Simulation summary

Q: What does GFN1-xTB (tight binding) give for β-tin (ε_[110] = -1.6%, uniaxial)?
A: The lowest ω_opt(Γ) (< 0 if imaginary) is -54.65 cm^-1.

Q: What does LDA give for cubic titanium dihydride (ε_[111] = -2.4%, uniaxial)?
A: The lowest ω_opt(Γ) (< 0 if imaginary) is 1144 cm^-1.

Q: What does AM05 give for Ag3 K2 Na3 Se4 (space group Cm, monoclinic)?
A: The cell volume per atom is 28.1 Å³ per atom.

Q: What does LDA give for Al2 As1 Ga1 N4 (space group P-42m, tetragonal)?
A: The density of states within about 0.2 eV of the Fermi energy is 0.184 states/eV per atom.

Task: estimate the RPBE result for Be2 C1 Li2 Se1 (space group P4mm, tetragonal) (using the Li2Be2CTe cell parameters).
Answer: calculated smallest direct gap 1.393 eV

Q: What does PBEsol give for ordered Na2S0.5Se0.5 (space group P4/mmm, tetragonal) (under biaxial strain of +2% in the (001) plane)?
A: The effective mass of electrons is 0.25 m_0.

Q: What does PBE give for a 2D sheet of Bi2 S1 Te2 (biaxial strain ε∥ = +1%)?
A: The average nearest-neighbor distance is 3.049 Å, the thickness d from the bottommost to the topmost atom is 7.016 Å, the shortest S–neighbor distance in the first coordination shell is 3.041 Å and the longest S–X distance (X = first-shell neighbor) is 3.041 Å.

As measured, Si (Fd-3m) has a volume of 20.02 Å³/atom (diffraction).
Q: What does GFN1-xTB (tight binding) give for 4H-silicon?
A: The cell volume per atom is 22.0 Å³ per atom.